First-principles data

Compound; Space group; Case; Functional; Remark; Result; measured
NiCu2Zn; P4/mmm; -; PBEsol; -; "electronic density of states near the Fermi level (within about 0.2 eV) 0.278 states/eV per atom; average band velocity magnitude at EF 6.339 10⁵ m/s"; -
CuPtCoRu; P4mm, #99; -; WC; -; "electronic density of states near the Fermi level (within about 0.2 eV) 0.904 states/eV per atom; average band velocity magnitude at EF 3.164 10⁵ m/s; spin polarization near EF -18.72 %; highest spin magnetic moment among all atomic sites 0.695 Bohr magnetons"; -
W2VN3; Amm2, #38; +6.75% [010]/[100] shear strain; PBEsol; -; electronic density of states near the Fermi level (within about 0.2 eV) 0.497 states/eV per atom; -
Pd; -; -; PBE; -; "electronic density of states near the Fermi level (within about 0.2 eV) 2.249 states/eV per atom; average band velocity magnitude at EF 2.745 10⁵ m/s; Hill-averaged shear modulus GH 43.39 GPa; aggregate Young's modulus Y (VRH) 119.9 GPa; stiffness matrix element C11 200.9 GPa; stiffness matrix element C12 152.1 GPa"; shear modulus 43 GPa (polycrystal, coarse-grained, fully dense), Young's modulus 121 GPa (fcc, 293 K, dynamic), C11 227 GPa (single crystal), C12 176 GPa (single crystal, 300 K)
Ru3Pt; Pm-3m; on the lattice of Fe3Pt; rSCAN; -; "electronic density of states near the Fermi level (within about 0.2 eV) 0.880 states/eV per atom; average band velocity magnitude at EF 6.838 10⁵ m/s"; -
MoMn3Ge4; R3; -; PBEsol; -; "electronic density of states near the Fermi level (within about 0.2 eV) 0.702 states/eV per atom; spin polarization near EF 7.90 %; highest spin magnetic moment among all atomic sites 2.093 Bohr magnetons"; -
MoHfSeTe3; P3m1, #156; +2% (0001) biaxial strain, out-of-plane dimension fixed; PBE; -; electronic density of states near the Fermi level (within about 0.2 eV) 0.226 states/eV per atom; -
CuZn; Pm-3m; on the lattice of AgZn; r2SCAN; -; "electronic density of states near the Fermi level (within about 0.2 eV) 0.269 states/eV per atom; average band velocity magnitude at EF 13.63 10⁵ m/s"; -
NbW3CN3; P3m1; -; PBE; -; electronic density of states near the Fermi level (within about 0.2 eV) 0.383 states/eV per atom; -
SnPbTe2; Pmma, #51; ε_biax = +1% in the (001) plane; LAK; doubtful; electronic density of states near the Fermi level (within about 0.2 eV) 0.060 states/eV per atom; -
NbTaPdSe6; Cm, #8; +1.5% (001) biaxial strain, out-of-plane dimension fixed; rVV10; -; "electronic density of states near the Fermi level (within about 0.2 eV) 0.164 states/eV per atom; elastic strain energy 3.376 meV per atom; average in-plane normal stress (+ tensile, − compressive) 1.485 GPa"; -
SnMgNi2; Fm-3m, #225; -; r2SCAN; -; "electronic density of states near the Fermi level (within about 0.2 eV) 0.474 states/eV per atom; average band velocity magnitude at EF 6.767 10⁵ m/s"; -
Bi3InTe3; R3m, #160; +3% (0001) biaxial strain, out-of-plane dimension fixed; PBE+D3(BJ); doubtful: the average over energy may be far from the value at the Fermi level itself, and can even change the other way; electronic density of states near the Fermi level (within about 0.2 eV) 0.462 states/eV per atom; -
Ni4SiV3; Pm, #6; -; PBE; -; "electronic density of states near the Fermi level (within about 0.2 eV) 1.058 states/eV per atom; spin polarization near EF -4.26 %; highest spin magnetic moment among all atomic sites 0.782 Bohr magnetons"; -
Re3N; P-6m2, #187; ε_biax = +2% in the (11-20) plane; r2SCAN; doubtful: the k-mesh, or the interpolation on it, may be too coarse; "electronic density of states near the Fermi level (within about 0.2 eV) 0.447 states/eV per atom; average band velocity magnitude at EF 5.957 10⁵ m/s"; -
ordered NbSeS0.5Te0.5; -; sheet, lattice parameters set to Mo2Se2STe values; PW91; -; electronic density of states near the Fermi level (within about 0.2 eV) 0.826 states/eV per atom; -
Co3Ru; Cmmm, #65; -; PBE; -; "electronic density of states near the Fermi level (within about 0.2 eV) 1.566 states/eV per atom; average band velocity magnitude at EF 2.640 10⁵ m/s; spin polarization near EF -28.35 %; highest spin magnetic moment among all atomic sites 1.700 Bohr magnetons"; -
NiAl3N; Pm-3m, #221; lattice parameters set to Fe3NiN values; PBEsol; doubtful; electronic density of states near the Fermi level (within about 0.2 eV) 0.236 states/eV per atom; -
Zn2SbBr; R-3m, #166; -; PBEsol; -; "electronic density of states near the Fermi level (within about 0.2 eV) 0.270 states/eV per atom; average band velocity magnitude at EF 7.789 10⁵ m/s"; -
TaScSb2Cl2; P2/m, #10; lattice parameters set to ScTaAs2Cl2 values; PBE+D3(BJ); -; electronic density of states near the Fermi level (within about 0.2 eV) 0.581 states/eV per atom; -
IrCoNiSi6; I4mm; +3% biaxial strain in the (001) plane; r2SCAN; -; electronic density of states near the Fermi level (within about 0.2 eV) 0.277 states/eV per atom; -
RhRu; C2/m, #12; ε_biax = +1.6% in the (100) plane; WC; -; "electronic density of states near the Fermi level (within about 0.2 eV) 1.229 states/eV per atom; average band velocity magnitude at EF 4.768 10⁵ m/s"; -
ordered Zr0.2Ti0.8N; Immm, #71; at a pressure of 3 GPa; AM05; -; electronic density of states near the Fermi level (within about 0.2 eV) 0.384 states/eV per atom; -
MnCo2Fe3; P4/mmm, #123; -; RPBE; -; "electronic density of states near the Fermi level (within about 0.2 eV) 0.777 states/eV per atom; spin polarization near EF 26.38 %; highest spin magnetic moment among all atomic sites 2.833 Bohr magnetons"; -